Compound	Space group	Case	measured	Theory	Result
monoclinic Ga2Si2O7(110) surface	C2/m	-	-	DFT-r2SCAN	ionization potential 8.2 eV
cubic LiCuBe4	F-43m	-	-	DFT-r2SCAN	calculated density 3.23 g/cm3; E_compound − E_competing phases 9 meV atom⁻¹; cohesion energy 3.51 eV/atom; Fermi-level density of states 0.16 per eV per atom
rhombohedral zinc cyanamide	R3m	-	-	r²SCAN+rVV10	net magnetic moment μ 0.0 μ_B/atom
monoclinic Cs2LiCu2Fe2TaSe8	P2	-	-	DFT-HSE06	calculated E_gap with SO coupling 1.50 eV
NiAl2(P2S6)S2	C2/m	-	-	r²SCAN+rVV10	formation energy per atom -0.7 eV/atom
orthorhombic Sc2ZrTaN5	Cmcm	-	-	DFT-r2SCAN	formation energy per atom -1.8 eV/atom
monoclinic LaRuSiO5	C2/c	-	-	r²SCAN+rVV10	net magnetic moment μ 0.0 μ_B/atom
orthorhombic CuAl2PN4	Pmn21	-	-	AFQMC on cohesion (with the RPA's size correction)	AFQMC cohesive energy 5.23 eV/atom; relative correlation contribution to the cohesive energy 42 %
cubic cobalt(II) sulfide	F-43m	no spin	CoS (P63/mmc): volume = 12.66 Å³/atom (diffraction)	DFT-r2SCAN	volume per atom 15 Å³ per atom
tetragonal Sr2Cu3Co2N3	P4mm	-	-	DFT-r2SCAN	volume per atom 16 Å³ per atom
cubic Ti4Fe4Rh3Sn4	P-43m	-	-	DFT-r2SCAN	volume per atom 16 Å³ per atom
trigonal CsCr3O8	P-3	-	-	r²SCAN+U	G 21 GPa; elastic modulus 47 GPa
cubic vanadium(II) phosphate	P4332	-	-	r²SCAN+U	formation energy per atom -2.4 eV/atom
trigonal SnAsTe	P-3m1	start: HSE06	-	G0W0@HSE06 with spin-orbit coupling	classification margin from one-shot GW 0.38 eV
LiFe3Co3AsP3	P-6m2	-	-	DFT-r2SCAN	net magnetic moment μ 0.0 μ_B/atom
tetragonal aluminium phosphate	P42/m	-	AlPO4 (P3221): electronic permittivity = 2.32 (in the basal plane, optical value quoted from Weber's handbook)	DFT-r2SCAN	r2SCAN-calculated ε_inf 2.12
orthorhombic ZrVO3	Pnma	-	-	r²SCAN+U	calculated Eg (direct) 1.56 eV
orthorhombic LiBeSbO4	Pnma	-	-	derived from diffusion Monte Carlo on cohesion (with LDA's fixed nodes) and from the RPA on formation and cohesion (on r²SCAN's orbitals)	RPA underestimate of E_coh 0.26 eV/atom
trigonal Zr4Mn6InGa	P-3m1	-	-	DFT-r2SCAN	formation energy per atom -0.3 eV/atom
hexagonal Mg2MnWN4	P63/mmc	-	-	DFT-HSE06	max. atomic moment 2.71 μ_B; spontaneous magnetization 0.00 T; energy by which FM order is favored over the best competing order -10 meV per magnetic atom
monoclinic Ga2RuO5	C2/m	-	-	DFT-r2SCAN	max. atomic moment 1.11 μ_B; spontaneous magnetization 0.00 T; energy by which FM order is favored over the best competing order -15 meV per magnetic atom
Mn2WO7	P21/c	-	-	r²SCAN+U+rVV10	max. atomic moment 2.53 μ_B; spontaneous magnetization 0.00 T; energy by which FM order is favored over the best competing order -8 meV per magnetic atom
Mn2SiO5	I41/a	-	-	r²SCAN+U	volume per atom 11 Å³ per atom
monoclinic C36N2S5	C2	-	-	r²SCAN+rVV10	net magnetic moment μ 0.0 μ_B/atom